Calculated properties

Cd5Ag (space group P-6m2, no. 187); vdW-DF-cx; average volume per atom: 20.0 Å^3/atom
CuPO2 (space group I-42d, no. 122); r2SCAN meta-GGA; average volume per atom: 11.6 Å^3/atom
CaZnAsN (space group P4/nmm); PET-OMat-S (machine-learned potential); average volume per atom: 17.8 Å^3/atom
Ta7Mo (space group P4/mmm, no. 123); r2SCAN meta-GGA; average volume per atom: 17.7 Å^3/atom
InGaS2 (space group I4/mcm, no. 140); r2SCAN meta-GGA; average volume per atom: 23.5 Å^3/atom
BaTeF6 (space group C2/m); SevenNet-l3i5 (machine-learned potential); average volume per atom: 26.2 Å^3/atom [measured: BaTeF6 (Fdd2): volume 16.11 Å³/atom (diffraction)]
hexagonal diamond Sn (space group P63/mmc); GFN1-xTB (tight binding); average volume per atom: 34.5 Å^3/atom [measured: Sn (I41/amd): volume 27.05 Å³/atom (diffraction)]
HgIn4As4S (space group R3m, no. 160); HISS; average volume per atom: 27.5 Å^3/atom
Bi2S2Te (space group C2/m, no. 12); r²SCAN+D3(BJ); average volume per atom: 28.9 Å^3/atom
HfTiSe4 (space group Pmn21, no. 31); DFT (PBEsol); average volume per atom: 23.6 Å^3/atom
CsLaTe2 (space group R-3m, no. 166); PET-MAD-S 1.6 (machine-learned potential); average volume per atom: 43.4 Å^3/atom
GaAl3P3As (space group Pm, no. 6); DFT (PBEsol); average volume per atom: 21.0 Å^3/atom
CsH2SI (space group Pmma); HSE06 hybrid DFT (remark: doubtful: it relaxed to a cell whose proportions differ from the given one's by over 8%); average volume per atom: 37.7 Å^3/atom
GaAl2Sb3 (space group Imm2); r2SCAN meta-GGA; average volume per atom: 29.3 Å^3/atom
Ta2VB4 (space group Immm); SevenNet-l3i5 (machine-learned potential); average volume per atom: 10.0 Å^3/atom
Ba3SrAu2O4Br2 (space group Cm, no. 8); optB88-vdW; average volume per atom: 26.5 Å^3/atom